Calculated properties

Calculations on Ba2OsGaO6 (#225) with r²SCAN (remark: not the ground state) yield a Voigt–Reuss–Hill shear modulus of 90.06 GPa, a Young's modulus (Voigt–Reuss–Hill average) of 230.3 GPa, an elastic modulus C11 of 257.8 GPa, an elastic modulus C12 of 131.2 GPa, an elastic modulus C44 of 114.1 GPa and a largest local spin magnetic moment μ_spin of 1.355 μB.
Calculations on Sn3S5Se (#156) (-1% uniaxial deformation along [11-20]) with PBE+D3(BJ) yield a directionally averaged hole effective mass (harmonic mean) of 0.500 m₀, a strain energy per atom of 0.829 meV atom⁻¹ and a longitudinal stress in uniaxial tension (+) or compression (−) of -1.136 GPa.
With GGA-PBEsol, we obtain for GeSnO4 (#65) (+3% uniaxial deformation along [010]) a strain energy per atom of 10.64 meV atom⁻¹ and a longitudinal stress in uniaxial tension (+) or compression (−) of 10.52 GPa.
With PET-OMat-S (machine-learned potential), we obtain for Ag2LiScCl6 (#225) an atomic volume of 23.9 A^3/atom.
Calculations on CoSnH3 (#63) with WC (remark: doubtful: it includes the strain energy of another functional's geometry) yield an enthalpy of formation of 0.14 eV atom⁻¹.
With r²SCAN, we obtain for B2 CuZr (+1.6% [110] uniaxial strain, lateral dimensions fixed) a DOS within ~0.2 eV of E_F of 1.367 states/eV per atom, a mean carrier speed at the Fermi energy of 2.966 10⁵ m/s and a largest local spin magnetic moment μ_spin of 0.001 μB.
Calculations on Sn2ZnS2Se (#44) with PET-OMat-S (machine-learned potential) yield a lowest zone-center optical phonon frequency (negative if imaginary) of 43.99 cm-1.
With PET-OMAD-S (machine-learned potential), we obtain for AgNbO3 (#63) (-0.5% uniaxial deformation along [001]) an atomic volume of 11.9 A^3/atom. Experiment gives unstrained AgNbO3 (Pbcm) a volume of 12.15 Å³/atom (292 K, diffraction).
With DFT-LDA, we obtain for WMoS2Se2 (P-3m1) (+0.5% uniaxial strain along [1-100]) a theoretical smallest valence-to-conduction band gap at the same k-point of 1.243 eV. In experiments on WMoS2Se2 (alloy, P63/mmc), the optical gap is 1.74 eV (nanostructure, UV-Vis absorbance).
With PW91, we obtain for GeSi7 (#215) an atomic volume of 20.8 A^3/atom.
With PBE+U, we obtain for MgNi3V4O12 (C2/m) an enthalpy of formation of -2.04 eV atom⁻¹.
With GFN1-xTB (tight binding), we obtain for Bi6Te5Se (#156) (-1% uniaxial deformation along [1-100]) a strain energy per atom of 0.325 meV atom⁻¹ and a longitudinal stress in uniaxial tension (+) or compression (−) of -0.352 GPa.
Calculations on Mg3Cd (#221) with PBE+U yield a bulk elastic modulus of 39 GPa.
With GGA-PBEsol, we obtain for FeCo3 (#65) (+2.25% [001] uniaxial strain, lateral dimensions fixed) a total magnetic moment per atom of 1.84 μB/atom.
With DFT-LDA, we obtain for Ga2NAs (#8) ((001)-plane biaxial strain: +1%) a theoretical band gap of 0.00 eV.
Calculations on SrPbTi2O6 (#225) (-0.75% uniaxial deformation along [111]) with PET-OMAD-S (machine-learned potential) yield a strain energy per atom of 0.526 meV atom⁻¹ and a longitudinal stress in uniaxial tension (+) or compression (−) of -1.929 GPa.
With GW (G0W0@PBE), we obtain for Al5InAs6 (#8) a theoretical band gap of 1.93 eV.
Calculations on LaYAl2O6 (#155) ((0001)-plane biaxial strain: -1.5%) with DFT-LDA yield a directionally averaged hole effective mass (harmonic mean) of 1.649 m₀.
With MACE-MPA-0 (machine-learned potential), we obtain for CaPbZr2O6 (Amm2) (at 4 GPa) an atomic volume of 14.0 A^3/atom.
With rSCAN, we obtain for NaCl-type RbI a m_e* of 0.34 m₀. Experiment gives it an electron mass of 0.72 m_e (polaron mass, cyclotron resonance).
Calculations on 4H-SiC (-2.4% [0001] uniaxial strain, lateral dimensions fixed) with Tersoff (force field) yield a lowest zone-center optical phonon frequency (negative if imaginary) of 211.9 cm-1.
With GGA-PBEsol, we obtain for a sheet of W3MoSe8 an average nearest-neighbor distance of 2.523 Å, a separation of the outermost nuclei along the surface normal of 3.345 Å, a lattice constant a of 6.545 Å and a mean Se-site bond distance (CN = 3) of 2.523 Å.
Calculations on MoW (#156) (in the TiW lattice) with r²SCAN yield an average nearest-neighbor distance of 2.799 Å and a mean Mo-site bond distance (CN = 12) of 2.867 Å.
Calculations on NaSbO2 (#99) with GGA-PBEsol (remark: doubtful) yield an orientationally averaged electronic relative permittivity ε_r,∞ of 6.775 and a n_∞ (orientational average) of 2.603.